Computed values

Crystal & Symmetry & System & Theory & Remark & Result & lab value \\
\hline
ordered ZnS$_{0.5}$Te$_{0.5}$ & P3m1, no. 156 & P3m1 ordered phase, 38% dissimilar pairs & PET-MAD-S 1.6 (machine-learned potential) & - & total energy with respect to the P3m1 configuration with 25% unlike-atom pairs 1.420 meV/atom & - \\
Bi$_2$GeS$_2$Te$_2$ & Cm, no. 8 & at 4 GPa & rev-vdW-DF2 & - & V/N 28.2 Å3/atom & - \\
W2SSe3 & P3m1 & - & PET-OMat-S (machine-learned potential) & doubtful: it includes the strain energy of another functional's geometry & E$_{form}$ -0.59 eV per atom & - \\
MgZnSSe & Pmm2 & -1% uniaxial strain along [001] & DFT (PBE) & - & theoretical E$_g$^dir 1.990 eV & - \\
SnSiO4 & Pmn21 & +2.4% biaxial strain in the (001) plane, other dimensions held & DFT (PBE) & - & mean distance to the closest neighbouring atom 1.894 Å; shortest bond length from Si to its first coordination sphere 1.792 Å; d$_{max}$ from Si to its first coordination shell 1.964 Å & - \\
O$_6$S$_2$Sn & Pa$\bar{3}$, no. 205 & - & MACE-MPA-0 (machine-learned potential) & - & V/N 15.5 Å3/atom & - \\
yttrium scandium indium nitride YSc$_3$InN$_5$ & Cmcm, no. 63 & - & revPBE & doubtful: it includes the strain energy of another functional's geometry & E$_{form}$ -1.42 eV per atom & - \\
yttrium gallium aluminum nitride YGa$_2$AlN$_4$ & Pm, no. 6 & - & PET-OMAD-S (machine-learned potential) & - & Hill shear modulus 61.48 GPa; modulus of elasticity (Hill average) 163.0 GPa & - \\
GeHfO$_4$ & Cmmm, no. 65 & - & PET-MAD-S 1.6 (machine-learned potential) & - & V/N 10.9 Å3/atom & GeHfO4 (I41/a): volume 10.34 Å³/atom (diffraction) \\
ordered Ba$_{0.5}$Sr$_{0.5}$Si$_2$ & P2/m, no. 10 & - & DFT (PBEsol) & - & V/N 23.8 Å3/atom & - \\
Mo$_4$SSe$_3$Te$_4$ & Pm, no. 6 & -1.6% [010] uniaxial strain & r2SCAN+rVV10 & - & V/N 22.6 Å3/atom & - \\
rock-salt SrS & Fm-3m & - & r2SCAN meta-GGA & without LO-TO splitting & highest phonon wavenumber at q = 0 (without LO–TO splitting) 185 cm⁻¹ & zone-centre TO phonon 194 cm⁻¹ (NaCl type) \\
AlB$_3$N$_4$ & Imm2, no. 44 & at 1.5 GPa & PBE+D3(BJ) & - & d$_{max}$ from Al to its first coordination shell 1.693 Å; (V − V$_0$)/V$_0$ -4.378 % & - \\
zinc-blende MnN & F-43m & +2% biaxial strain in the (110) plane, other dimensions held & DFT (PBEsol) & - & mean magnitude of the group velocity on the Fermi surface 1.360 10⁵ m/s; total energy per atom referenced to zero strain 13.48 meV/atom; average in-plane stress (tensile positive) 11.36 GPa & - \\
Al$_3$In$_5$N$_4$P$_4$ & P3m1, no. 156 & +1% (0001) biaxial strain & PET-OMAD-S+D3(BJ) (machine-learned potential) & - & V/N 18.0 Å3/atom & - \\
TiTaNbC3 & P3m1 & +1.5% biaxial strain in the (10-10) plane & optB86b-vdW & - & density of states N(E) averaged over approximately E$_F$ ± 0.2 eV 0.325 states/eV per atom & - \\
ClNi$_3$PSn$_2$ & R3m, no. 160 & -1% [11$\bar{2}$0] uniaxial strain & vdW-DF-C09 & - & density of states N(E) averaged over approximately E$_F$ ± 0.2 eV 0.506 states/eV per atom & - \\
ordered Sn$_{0.125}$Ge$_{0.875}$Se & Cm, no. 8 & - & rev-vdW-DF2 & - & shortest bond length from Sn to its first coordination sphere 2.796 Å; d$_{max}$ from Sn to its first coordination shell 2.814 Å & - \\
CHfN$_5$Zr$_5$ & P3m1, no. 156 & +1.5% [1$\bar{1}$00] uniaxial strain & PET-OMat-S (machine-learned potential) & - & V/N 12.3 Å3/atom & - \\
B$_4$GaN$_5$ & R3m, no. 160 & - & DFT (PBEsol) & - & V/N 6.9 Å3/atom & - \\
zinc oxide ZnO & - & - & revPBE+D3(BJ) & - & V/N 12.1 Å3/atom & volume 11.90 Å³/atom (293 K, diffraction) \\
LaYAl2O6 & P4/mmm & - & DFT (PBEsol) & - & Hill shear modulus 142.1 GPa; modulus of elasticity (Hill average) 348.3 GPa; stiffness matrix element C11 377.5 GPa; stiffness matrix element C12 133.9 GPa; stiffness matrix element C13 126.2 GPa & - \\
RbK5Cl6 & C2/m & +2.25% biaxial strain in the (100) plane & PBE0 & - & theoretical energy band gap 7.09 eV & - \\
Hg$_2$O$_4$S & P2/c, no. 13 & -3% (001) biaxial strain & r2SCAN+rVV10 & - & hole conductivity effective mass (directional harmonic mean) 0.507 m₀ & - \\
CaMgSe$_8$Te$_2$ & I$\bar{4}$, no. 82 & at 8 GPa & r2SCAN+rVV10 & - & density of states N(E) averaged over approximately E$_F$ ± 0.4 eV 0.376 states/eV per atom & - \\
AuGaSb$_2$Se$_5$ & P3m1, no. 156 & - & PBE+D3(BJ) & - & V/N 23.3 Å3/atom & - \\
LiHS & Pmc21 & -3% uniaxial strain along [010], other dimensions held & TASK & - & theoretical E$_g$^dir 4.886 eV & - \\
B2 CuTi & - & - & AM05 & doubtful & E$_{form}$ -0.02 eV per atom & CuTi (P4/nmm): formation enthalpy -19.2 kJ/mol (powder, high-temperature calorimetry) \\
cesium scandium chloride CsScCl$_3$ & P6$_3$/mmc, no. 194 & - & DFT (PBEsol) & - & density of states N(E) averaged over approximately E$_F$ ± 0.2 eV 0.465 states/eV per atom & - \\
cesium mercury bromide Cs$_2$HgBr$_4$ & P2$_1$, no. 4 & cell parameters taken from Cs$_2$HgI$_4$ & HSE06@PBE & - & theoretical E$_g$^dir 3.942 eV & - \\
antiperovskite InLu$_3$N & - & - & DFT-LDA & - & theoretical energy band gap 0.00 eV & - \\
yttrium scandium indium nitride YSc$_2$InN$_4$ & Pmmm, no. 47 & +3% (100) biaxial strain & DFT (PBEsol) & - & hole conductivity effective mass (directional harmonic mean) 0.554 m₀; average in-plane stress (tensile positive) 11.17 GPa & - \\